Volume: calculated and measured

BaCuTe2O7 (Ama2). Calculations give 14.07 Å³/atom with DFT (r2SCAN). Measurements give 13.85 Å³/atom (diffraction).

La4B4Br5 (C2/m). Calculations give 25.5 Å³/atom with r²SCAN+rVV10. Experiment gives 25.61 Å³/atom (diffraction).

C4H10N10O8P2Zn3 (C2/c). Calculations give 9.62 Å³/atom with r²SCAN+rVV10. Measurements give 9.92 Å³/atom (296 K, diffraction).

YPdTl (P-62m). Calculations give 21.57 Å³/atom with DFT (PBEsol), 22.23 Å³/atom with PET-MAD-S 1.6 (machine-learned potential), 22.15 Å³/atom with DFT (r2SCAN) and 22.65 Å³/atom with DFT (PBE). Measurements give 21.67 Å³/atom (diffraction).

Nb3Te4 (P63/m). Calculations give 26.64 Å³/atom with PET-OMat-S (machine-learned potential), 25.82 Å³/atom with hybrid DFT (HSE06), 26.01 Å³/atom with r²SCAN+rVV10, 25.32 Å³/atom with PET-OMAD-S (machine-learned potential), 24.75 Å³/atom with DFT-LDA, 25.26 Å³/atom with DFT (PBEsol), 26.44 Å³/atom with DFT (PBE) and 26.47 Å³/atom with DFT (r2SCAN). Measurements give 25.69 Å³/atom (diffraction).

DyTaO4 (P2/c). Calculations give 12.69 Å³/atom with DFT (PBE), 12.2 Å³/atom with DFT (r2SCAN), 12.6 Å³/atom with CHGNet 0.3.0 (machine-learned potential), 12.24 Å³/atom with hybrid DFT (HSE06), 12.05 Å³/atom with r²SCAN0 and 12.57 Å³/atom with PET-OMat-S (machine-learned potential). Measurements give 12.36 Å³/atom (diffraction).

NaTeF5 (Pnma). Calculations give 14.67 Å³/atom with r²SCAN+rVV10 and 15.22 Å³/atom with DFT (r2SCAN). In the lab it is 15.44 Å³/atom (diffraction).

LiCdBO3 (P-6). Calculations give 10.82 Å³/atom with DFT (r2SCAN), 11.24 Å³/atom with DFT (PBE), 10.68 Å³/atom with r²SCAN+rVV10, 10.75 Å³/atom with r²SCANh and 10.89 Å³/atom with hybrid DFT (HSE06). In the lab it is 10.88 Å³/atom (diffraction) and 10.83 Å³/atom (diffraction).

C7H5N3O2 (P-1). Calculations give 9.97 Å³/atom with r²SCAN+rVV10. Experiment gives 10.74 Å³/atom (80 K, diffraction).

C24H18N6 (P-1). Calculations give 9.954 Å³/atom with HSE06+D3, 10.14 Å³/atom with PET-OMat-S+D3(BJ) (machine-learned potential), 9.55 Å³/atom with r²SCAN+rVV10, 9.667 Å³/atom with r²SCAN+D3(BJ), 9.701 Å³/atom with PET-OMAD-S+D3(BJ) (machine-learned potential), 9.36 Å³/atom with vdW-DF3-opt1 and 9.73 Å³/atom with rVV10. In the lab it is 10.20 Å³/atom (298 K, diffraction).

C5H10N2O7P2 (P-1). Calculations give 8.864 Å³/atom with r²SCAN+D3(BJ), 9.064 Å³/atom with rVV10, 8.906 Å³/atom with HSE06+D3, 8.89 Å³/atom with r²SCAN+rVV10, 8.903 Å³/atom with PET-MAD-S 1.6+D3(BJ) (machine-learned potential) and 8.904 Å³/atom with r²SCAN+D4. Measurements give 9.14 Å³/atom (298 K, diffraction).

CsCl-type MgRh. Calculations give 14.65 Å³/atom with DFT (PBEsol), 14.21 Å³/atom with DFT-LDA, 14.61 Å³/atom with r²SCAN+rVV10, 14.89 Å³/atom with rev-vdW-DF2, 15.89 Å³/atom with BLYP, 14.75 Å³/atom with DFT (r2SCAN), 15.21 Å³/atom with DFT (PBE) and 14.63 Å³/atom with PET-OMAD-S (machine-learned potential). Experiment gives 14.88 Å³/atom (diffraction).

Cs2LiInCl6 (R-3m). Calculations give 25.77 Å³/atom with PET-OMAD-S+D3(BJ) (machine-learned potential), 29.68 Å³/atom with SevenNet-0 (machine-learned potential), 30.67 Å³/atom with vdW-DF, 25.45 Å³/atom with DFT-LDA, 27.36 Å³/atom with DFT (PBEsol), 29.76 Å³/atom with SevenNet-l3i5 (machine-learned potential), 30.03 Å³/atom with DFT (PBE) and 28.19 Å³/atom with DFT (r2SCAN). Experiment gives 28.02 Å³/atom (diffraction).

CH6N8O5 (P21/m). Calculations give 9.48 Å³/atom with r²SCAN+rVV10. In the lab it is 9.95 Å³/atom (100 K, diffraction).

C5H6O4 (P-1). Calculations give 9.6 Å³/atom with HSE06+D3, 9.381 Å³/atom with rVV10, 9.403 Å³/atom with r²SCAN+D3(BJ), 8.96 Å³/atom with r²SCAN+rVV10, 9.815 Å³/atom with PET-OMat-S+D3(BJ) (machine-learned potential) and 9.542 Å³/atom with PET-OMAD-S+D3(BJ) (machine-learned potential). In the lab it is 9.93 Å³/atom (295 K, diffraction) and 9.75 Å³/atom (110 K, diffraction).

YbCrSb3 (Pbcm). Calculations give 24.39 Å³/atom with DFT (r2SCAN). Experiment gives 23.88 Å³/atom (295 K, diffraction).